DFT results

compound, symmetry, observed, method, volume [Å³/atom]
AgCaP, "P-62m, hexagonal", volume 19.93 Å³/atom (diffraction), PET-MAD-S 1.6 (machine-learned potential), 20
R8 Sn, "R-3, rhombohedral", Sn (I41/amd): volume 27.05 Å³/atom (diffraction), PET-OMat-S (machine-learned potential), 32
Ge2S5Sb2, "P-3m1, trigonal", -, rev-vdW-DF2, 22
CoPtNi, P2/m, -, PET-OMat-S (machine-learned potential), 13
Pb2SSe, "R-3m, rhombohedral", -, optB88-vdW, 28
Cu2LaSi2, "I4/mmm, tetragonal", -, PET-MAD-S 1.6 (machine-learned potential), 17
Sn2Si3Ge, Cm, -, r²SCAN, 25
L10 NiPd, -, -, PET-OMat-S (machine-learned potential), 13